DFT results

AuAgIn in #129 / PET-OMat-S (machine-learned potential) / softest optical mode frequency at q = 0 (negative if unstable) 31.60 cm⁻¹
NaSr2CsCl6 in R3 / DFT-PBEsol (remark: without LO-TO splitting) / ω$_{max}$(Γ) 240 cm⁻¹
LaHf$_2$Zn$_3$In$_6$ in #12 / SOGGA / volume per atom 20.5 A^3/atom
YAg$_3$P in #99 / DFT-PBEsol / volume per atom 18.9 A^3/atom
Zr$_2$Ge in #140 / HISS (remark: without LO-TO splitting) / ω$_{max}$(Γ) 263 cm⁻¹
nickel(II) tungstate (NiWO$_4$) in #13 / PBEsol+SOC (remark: not the ground state) / maximum site-projected spin moment 1.527 μ_B / maximum on-site orbital magnetic moment (absolute value) 0.157 μ_B [lab value: ordered moment 2.25 μB (single crystal, for Ni, single-crystal neutron diffraction)]
MgAlIn$_2$ in #119, (001)-plane biaxial strain: -3% / DFT-HSE06 (remark: doubtful) / ΔE vs. the undeformed cell 13.70 meV per atom
Cd4HgSTe4 in R3m / r2SCAN+SOC / volume per atom 33.1 A^3/atom
CaFeS$_2$O$_8$ in #12 / DFT-HSE06 / volume per atom 12.9 A^3/atom
BaSeI in #71 / DFT-r2SCAN / E$_{form}$ -1.94 eV per atom
Sn$_2$TiS$_3$Se$_3$ in #156, under 0.5 GPa pressure / rVV10 (remark: without LO-TO splitting) / ω$_{max}$(Γ) 319 cm⁻¹
GaAlAsSb in P3m1 / DFT-PBEsol (remark: without LO-TO splitting) / ω$_{max}$(Γ) 324 cm⁻¹
PbSnSSe in #8 / DFT-PBEsol / bulk modulus 35 GPa
MgZn2Te3 in P3m1 / DFT-HSE06 / E$_{form}$ -0.74 eV per atom
ZnGaAlSeTe$_3$ in #1 / DFT-HSE06 / E$_{form}$ -0.62 eV per atom
CoMoCu in #129, keeping the TiMoCu lattice / AM05 / mean density of states in a window of roughly ±0.2 eV centred on E$_F$ 0.825 states/eV per atom
KAcTe$_2$ in #166 / DFT-PBEsol / average ε$_∞$ 5.987 / orientationally averaged refractive index in the long-wavelength limit 2.447 / birefringence (n$_e$ − n$_o$) -0.346
ZrNbSb in #139, (100)-plane biaxial strain: -1% / DFT-HSE06 / calculated band-gap energy 0.00 eV
1T-titanium ditelluride in #164, +1.5% uniaxial deformation along [1$\bar{1}$00], cell otherwise fixed / r2SCAN+D3(BJ) / softest optical mode frequency at q = 0 (negative if unstable) 102.9 cm⁻¹
BaPd$_2$Cu$_3$ in #191, keeping the BaNi$_2$Cu$_3$ lattice / DFT-r2SCAN / ρ$_{0λ}$ along c 16.62 10⁻¹⁶ Ω m²
NbSi4C5 in P3m1 / DFT-r2SCAN / mean density of states in a window of roughly ±0.2 eV centred on E$_F$ 0.284 states/eV per atom
Sc$_3$GaC in #194, keeping the Sc$_3$GaO lattice / DFT (LDA) (remark: doubtful) / mean density of states in a window of roughly ±0.2 eV centred on E$_F$ 0.357 states/eV per atom
NaGeSb in P3m1 / BEEF-vdW / E$_{form}$ -0.19 eV per atom
AlLa$_2$Y in #119 / WC (remark: doubtful: the average over energy may be far from the value at the Fermi level itself, and can even change the other way) / mean density of states in a window of roughly ±0.2 eV centred on E$_F$ 1.431 states/eV per atom
WAgGa$_2$ in #123 / vdW-DF3-opt1 (remark: doubtful) / average Fermi velocity 6.144 10⁵ m/s
Zn$_3$In$_2$Se$_6$ in #146 / GW (G0W0@HSE06) / calculated band-gap energy 2.24 eV
In$_3$AsS$_2$Se$_4$ in #8 / HSE06+D3(BJ) / E$_{form}$ -0.55 eV per atom
Pb3Sn3S4Se2 in P3m1 / LAK (remark: doubtful: it relaxed to a cell whose proportions differ from the given one's by over 8%) / volume per atom 29.8 A^3/atom
AgAlSnS4 in I-4 / PET-OMat-S (machine-learned potential) / volume per atom 24.8 A^3/atom
Ta$_2$CrFe in #225, (001)-plane biaxial strain: +3% / DFT-r2SCAN / mean density of states in a window of roughly ±0.2 eV centred on E$_F$ 0.292 states/eV per atom / average Fermi velocity 3.774 10⁵ m/s / ΔE vs. the undeformed cell 40.63 meV per atom / mean in-plane stress (negative in compression) 14.38 GPa
tetrabromosilane (SiBr$_4$) in #121 / r2SCAN+D3(BJ) (remark: without LO-TO splitting) / ω$_{max}$(Γ) 470 cm⁻¹
Li$_8$Al in #139 / r2SCAN+rVV10 / volume per atom 18.9 A^3/atom